rock-salt sodium iodide, at 2 GPa
functional: r²SCAN
melting temperature T_m: 1293 K
expt.: NaI (NaCl type, Fm-3m) at ambient pressure: melting point 933 K

Mg2Pb (magnesium plumbide) in Fm-3m, at 1.5 GPa
functional: r²SCAN
melting temperature T_m: 854.9 K
expt.: Mg2Pb (Fm-3m) at ambient pressure: melting point 823 K (by thermal analysis)

rock-salt barium selenide
functional: r²SCAN
melting temperature T_m: 2342 K
expt.: melting point 2053 K (phase diagram)

stannite copper cadmium tin selenide
functional: GGA-PBEsol
melting temperature T_m: 736.2 K
expt.: melting point 768 °C (incongruent)

rhombohedral antimony in R-3m, at 3 GPa
functional: GGA-PBEsol
melting temperature T_m: 759.6 K
average v_F: 6.937 10⁵ m/s
expt.: Sb (R-3m) at ambient pressure: melting point 904 K (CRC Handbook value)

rock-salt lithium chloride, at 1.5 GPa
functional: r²SCAN
melting temperature T_m: 1159 K
expt.: LiCl (cubic, Fm-3m) at ambient pressure: melting point 614 °C

rock-salt barium sulfide
functional: r²SCAN
melting temperature T_m: 2391 K
expt.: melting point 2473 K (cubic)

rock-salt SrO in Fm-3m
functional: r²SCAN
melting temperature T_m: 2705 K
expt.: melting point 2804 K (handbook value)

NaCl (sodium chloride), at 2 GPa
functional: r²SCAN
melting temperature T_m: 1405 K
expt.: NaCl (Fm-3m) at ambient pressure: melting point 1074 K (CRC Handbook value)

TlBiTe2 (thallium bismuth telluride) in R-3m
functional: r²SCAN
melting temperature T_m: 901.4 K
expt.: melting point 535 °C, or 808 K

rock-salt CaO in Fm-3m, at 12 GPa
functional: r²SCAN
melting temperature T_m: 4008 K
expt.: CaO (lime, Fm-3m) at ambient pressure: melting point 2927 °C

KCl (potassium chloride)
functional: r²SCAN
melting temperature T_m: 971.8 K
expt.: melting point 1045 K (cubic)

rock-salt lead sulfide
functional: GGA-PBEsol
melting temperature T_m: 1327 K
expt.: melting point 1119 °C (rocksalt)

rock-salt cesium chloride, at 2 GPa
functional: r²SCAN
melting temperature T_m: 924.5 K
expt.: CsCl (NaCl type, Fm-3m) at ambient pressure: melting point 918 K

zinc-blende mercury selenide
functional: r²SCAN
melting temperature T_m: 882.3 K
expt.: melting point 1072 K (handbook value)

rutile magnesium fluoride in P42/mnm, at 10 GPa
functional: r²SCAN
melting temperature T_m: 1998 K
expt.: MgF2 (sellaite, P42/mnm) at ambient pressure: melting point 1263 °C

chalcopyrite CuGaTe2 in I-42d
functional: GGA-PBEsol
melting temperature T_m: 857.2 K
expt.: melting point 1150 K (chalcopyrite)

GaP (gallium phosphide)
functional: r²SCAN
melting temperature T_m: 1758 K
expt.: melting point 1730 K (CRC Handbook value)

cubic perovskite cesium calcium bromide, at 1.5 GPa
functional: r²SCAN
melting temperature T_m: 1333 K
expt.: CsCaBr3 (Pm-3m) at ambient pressure: melting point 1096 K (differential thermal analysis)

B20 PtAl in P213
functional: r²SCAN
melting temperature T_m: 1666 K
expt.: melting point 1554 °C

B2 IrGa
functional: r²SCAN
melting temperature T_m: 1517 K

rock-salt yttrium antimonide
functional: GGA-PBEsol
melting temperature T_m: 2209 K
Poisson's ratio (Hill): 0.259
v_L (polycrystal): 4.353 km/s
S-wave velocity of the polycrystalline material: 2.485 km/s
Debye temperature derived from elastic moduli: 268.7 K
average v_F: 7.388 10⁵ m/s
expt.: melting point 2310 °C (cubic)

matlockite (PbFCl), at 1 GPa
functional: r²SCAN
melting temperature T_m: 933.6 K
expt.: PbFCl (P4/nmm) at ambient pressure: melting point 874 K

wurtzite cadmium selenide in P63mc
functional: r²SCAN
melting temperature T_m: 1446 K
expt.: melting point 1531 K (handbook value)